First-principles data

1. Pb5CdS6 (space group C2/m): PBEsol Debye characteristic temperature from elastic data 221.3 K
2. AuIn8Bi2, (100) film, about 8 Å thick (on the ordered crystal's own axes), with Sn for the outermost In: PBEsol (remark: doubtful) N(E) within ~0.2 eV of E_F 0.704 states/eV per atom
3. NiAs-type PtSn (space group P63/mmc): PET-OMat-S (machine-learned potential) volume 20.8 Å^3/atom [measured: volume = 19.91 Å³/atom (diffraction)]
4. BaSrSn2F12 (space group R-3m, no. 166): mBEEF volume 14.9 Å^3/atom